Calculated properties

PdAgZn2(110) (Fm-3m) (10.8 Å thick film) was studied in LDA (remark: doubtful: it includes the strain energy of another functional's geometry), where its surface energy equals 1.3 J m-2.
An Au-for-Co substitution (4-fold site) in Ti4Co7Ge6 (Im-3m) (1-in-14 replacement) was studied in r2SCAN, where its lattice parameter along the a axis equals 7.649 angstrom, its mean distance between the dopant and its 4 nearest neighbours equals 2.517 angstrom and its relative change in mean atomic volume equals 2.304 %.
wolframite-type GaTaO4(010) (11.2 Å thick film) was studied in HSE06, where its electron affinity χ equals 3.8 eV.
Within HSEsol, Ni5CuAl4(110) (P4/mmm) (4.1 Å thick film) is found to have a computed bandgap energy of 0.0 eV.
Within r2SCAN, neutral P on the Fe site in hexagonal MnFeP (P-62m) (supercell size: 27 atoms) is found to have an average nearest-neighbor outward relaxation at the defect site of 0.191 angstrom and a maximum host-atom displacement Δr_max of 0.247 angstrom.
A Pt-for-Al substitution in chalcopyrite AgAlS2 (1-in-10 replacement) was studied in RS-DDH (remark: doubtful), where its computed largest spacing between adjacent energy levels near the Fermi level equals 1.386 eV. Experimentally, undoped AgAlS2 (I-42d) has a band gap of 3.19 eV (single crystal, 300 K, thermoreflectance).
Within r2SCAN, Zn4SeTe2S (Cm) is found to have a S-wave velocity of the polycrystalline material of 2.297 km/s and a Debye temperature from elastic wave velocities of 262.8 K.
Fe3Ni (R-3m) was studied in r2SCAN, where its atomic volume equals 12 Å³/atom.